First-principles data

Formula  Symmetry  System  Theory  Remark  Result  expt.
TiMo7 intermetallic  No. 123  -  BEEF-vdW  -  density of electronic states g(E) within roughly 0.4 eV on either side of the Fermi level 0.584 states/eV per atom  -
Ni3Au2CuSn6 intermetallic  No. 162  (10-10) slab, 18.3 Å film  hybrid DFT (HSE06)  -  density of electronic states g(E) within roughly 0.2 eV on either side of the Fermi level 0.391 states/eV per atom  -
γ-Nb4N3  No. 139  Ta substituting for Nb (Ta_Nb) (5-fold site), 1 in 20  hybrid DFT (HSE06)  doubtful: it includes the strain energy of another functional's geometry  substitution energy 0.09 eV  -
BeCdO2 (beryllium cadmium oxide)  No. 122  (110) slab, 4.9 Å film  r2SCAN+rVV10  -  conduction band minimum below the vacuum level 3.63 eV  -
K4PdP2S8  No. 2  Te substituting for S (Te_S) (site 4 of 4), 1 in 16  DFT (r2SCAN)  -  substitution energy 0.90 eV  -
SnC2N2S2  No. 2  As substituting for S (As_S) (site 1 of 2), 1 in 8  rVV10  -  calculated largest gap near E_F 1.533 eV; calculated HOMO-LUMO energy gap ΔE_HL 0.145 eV  undoped SnC2N2S2 (P-1): optical gap = 3.37 eV (powder, diffuse reflectance)
Zr3RhCu2Al3 intermetallic  No. 189  Ga substituting for Al (Ga_Al), 16.7% Ga  DFT (LDA)  -  density of electronic states g(E) within roughly 0.4 eV on either side of the Fermi level 0.783 states/eV per atom  -
ordered MgSnP1.5As0.5  No. 5  In substituting for Mg (In_Mg), 1 in 12  optB88-vdW  doubtful: it includes the strain energy of another functional's geometry  substitution energy 1.44 eV  -